* cobalt boride (Co3B2) in Cmc2_1: r2SCAN meta-GGA (remark: the magnetic order is undecided) largest atomic moment 1.51 μB, magnetisation 0.70 T, size of the spin polarisation at Fermi level 45 %, lead of parallel spins over the best other order 3 meV per magnetic atom
* Pa2CrSi2 in C2/m: r2SCAN meta-GGA largest atomic moment 2.75 μB, magnetisation 0.00 T, size of the spin polarisation at Fermi level 0.00 %, lead of parallel spins over the best other order -105 meV per magnetic atom
* lanthanum copper rhenium oxide (LaCuRe2O6) in R32: HSE06 hybrid DFT largest atomic moment 1.29 μB, magnetisation 0.00 T, lead of parallel spins over the best other order -358 meV per magnetic atom
* copper tungsten oxide (Cu3WO5) in Pmmm: r2SCAN+U largest atomic moment 0.54 μB, magnetisation 0.00 T, size of the spin polarisation at Fermi level 0.00 %, lead of parallel spins over the best other order -9 meV per magnetic atom
* copper ruthenium oxide (Cu3RuO5) in P-1: r2SCAN meta-GGA (remark: the magnetic order is undecided) largest atomic moment 1.15 μB, magnetisation 0.00 T, size of the spin polarisation at Fermi level 0.00 %, lead of parallel spins over the best other order -41 meV per magnetic atom
* LTO lanthanum copper oxide: r2SCAN+U largest atomic moment 0.60 μB, magnetisation 0.00 T, lead of parallel spins over the best other order -181 meV per magnetic atom [lab value: ordered moment = 0.6 μB (for Cu, neutron diffraction)]
* cobalt tin tungsten oxide (CoSnWO6) in P-42_1m: r2SCAN+U+rVV10 (remark: the magnetic order is undecided) largest atomic moment 2.56 μB, magnetisation 0.34 T, lead of parallel spins over the best other order 0.0 meV per magnetic atom
* copper nickel oxide (CuNi2O3) in C2/m: r2SCAN+U largest atomic moment 1.64 μB, magnetisation 0.00 T
* scandium titanium silicide (Sc2TiSi) in P4/nmm: r2SCAN meta-GGA (remark: the magnetic order is undecided) largest atomic moment 0.68 μB, magnetisation 0.00 T, size of the spin polarisation at Fermi level 0.00 %, lead of parallel spins over the best other order -3 meV per magnetic atom
* copper cobalt scandium fluoride (CuCoScF7) in P1: r2SCAN+U (remark: the magnetic order is undecided) largest atomic moment 2.65 μB, magnetisation 0.07 T, lead of parallel spins over the best other order -17 meV per magnetic atom
* CsFeSiO4 in Pmc21: HSE06 hybrid DFT largest atomic moment 3.70 μB, magnetisation 0.00 T, lead of parallel spins over the best other order -277 meV per magnetic atom
* NaCuMnGeO4 in I-4: r2SCAN+U largest atomic moment 4.05 μB, magnetisation 0.00 T, lead of parallel spins over the best other order -1 meV per magnetic atom
* Ca3Nd3Cu3AlO12 in P4/nmm: r2SCAN meta-GGA (remark: 4f moments left out) largest atomic moment 0.49 μB, magnetisation 0.00 T
* potassium sodium chromium hydride (K2NaCr3H12) in Pmna: r2SCAN meta-GGA largest atomic moment 2.12 μB, magnetisation 0.00 T, lead of parallel spins over the best other order -111.3 meV per magnetic atom
* HfFe9Ge4Si2Bi in R3m: r2SCAN meta-GGA largest atomic moment 2.69 μB, magnetisation 0.39 T, size of the spin polarisation at Fermi level 21 %, lead of parallel spins over the best other order -33 meV per magnetic atom
* zinc cobalt fluoride (Zn2CoF6) in P-42_1m: r2SCAN+U largest atomic moment 2.64 μB, magnetisation 0.00 T, lead of parallel spins over the best other order -11 meV per magnetic atom
* Fe4Si5O5(PO4)(P2O7)5 in P1: r2SCAN+U (remark: the magnetic order is undecided) largest atomic moment 4.11 μB, magnetisation 0.01 T, lead of parallel spins over the best other order -6 meV per magnetic atom
* MgVCrCuZnSn in C2/m: r2SCAN meta-GGA largest atomic moment 3.46 μB, magnetisation 0.00 T, size of the spin polarisation at Fermi level 0.00 %
* Cs2ZnMn2TeF6 in C2221: r2SCAN meta-GGA largest atomic moment 4.21 μB, magnetisation 0.00 T, lead of parallel spins over the best other order -26 meV per magnetic atom
* nickel palladium fluoride (NiPd2F6) in P2_1: r2SCAN+U largest atomic moment 1.73 μB, magnetisation 0.00 T, lead of parallel spins over the best other order -63 meV per magnetic atom
* copper(I) ferrite in P4_2/mmc: HSE06 hybrid DFT largest atomic moment 3.76 μB, magnetisation 0.00 T, lead of parallel spins over the best other order -229 meV per magnetic atom [lab value: CuFeO2 (delafosite, R-3m): ordered moment = 4.4 μB (for Fe); CuFeO2 (delafossite, rhombohedral, R-3m): saturation moment per atom = 1.25 μB (powder, in a saturating field, 8 K, pulsed-field magnetization)]
* molybdenum chromium carbide (MoCrC) in Pna2_1: r2SCAN meta-GGA largest atomic moment 1.78 μB, magnetisation 0.00 T, size of the spin polarisation at Fermi level 0.00 %, lead of parallel spins over the best other order -56 meV per magnetic atom
* Mn2Au3Sb3 in P63cm: r2SCAN+rVV10 (remark: the magnetic order is undecided) largest atomic moment 4.30 μB, magnetisation 0.56 T, size of the spin polarisation at Fermi level 40 %, lead of parallel spins over the best other order 2 meV per magnetic atom
* GdTe2 in P4/nmm: r2SCAN meta-GGA (remark: the magnetic order is undecided) largest atomic moment 7.05 μB, magnetisation 0.00 T, size of the spin polarisation at Fermi level 0.00 %, lead of parallel spins over the best other order -3 meV per magnetic atom
* Mg-Fe-Ag compound MgFeAg2 in Pmma: r2SCAN meta-GGA (remark: the magnetic order is undecided) largest atomic moment 3.04 μB, magnetisation 0.49 T, size of the spin polarisation at Fermi level 28 %, lead of parallel spins over the best other order 0.0 meV per magnetic atom
* RbOs(BO3)2 in R-3: r2SCAN meta-GGA largest atomic moment 1.37 μB, magnetisation 0.00 T, lead of parallel spins over the best other order -32 meV per magnetic atom
* iron cobalt antimonide (Fe3CoSb4) in P2/m: r2SCAN meta-GGA largest atomic moment 2.61 μB, magnetisation 0.00 T, size of the spin polarisation at Fermi level 0.00 %, lead of parallel spins over the best other order -36 meV per magnetic atom
* nickel zirconium oxide (NiZr2O5) in P2_1/c: r2SCAN+U largest atomic moment 1.64 μB, magnetisation 0.00 T, lead of parallel spins over the best other order -62 meV per magnetic atom
* V-Al compound V3Al in Pm-3n: GGA-PBEsol (remark: the magnetic order is undecided) largest atomic moment 0.13 μB, magnetisation 0.13 T, size of the spin polarisation at Fermi level 17 %, lead of parallel spins over the best other order 1 meV per magnetic atom
* Mn-Co-Be compound Mn2CoBe in P4_2/mnm: r2SCAN meta-GGA largest atomic moment 3.34 μB, magnetisation 0.00 T, size of the spin polarisation at Fermi level 0.00 %, lead of parallel spins over the best other order -162 meV per magnetic atom
* copper zinc oxide (Cu3Zn2O5) in I4/mmm: r2SCAN meta-GGA (remark: the magnetic order is undecided) largest atomic moment 0.55 μB, magnetisation 0.00 T, size of the spin polarisation at Fermi level 0.00 %
* Ti-Mo-Mn compound TiMo6Mn in R-3m: GGA-PBEsol (remark: the magnetic order is undecided) largest atomic moment 0.39 μB, magnetisation 0.03 T, size of the spin polarisation at Fermi level 6 %, lead of parallel spins over the best other order 2 meV per magnetic atom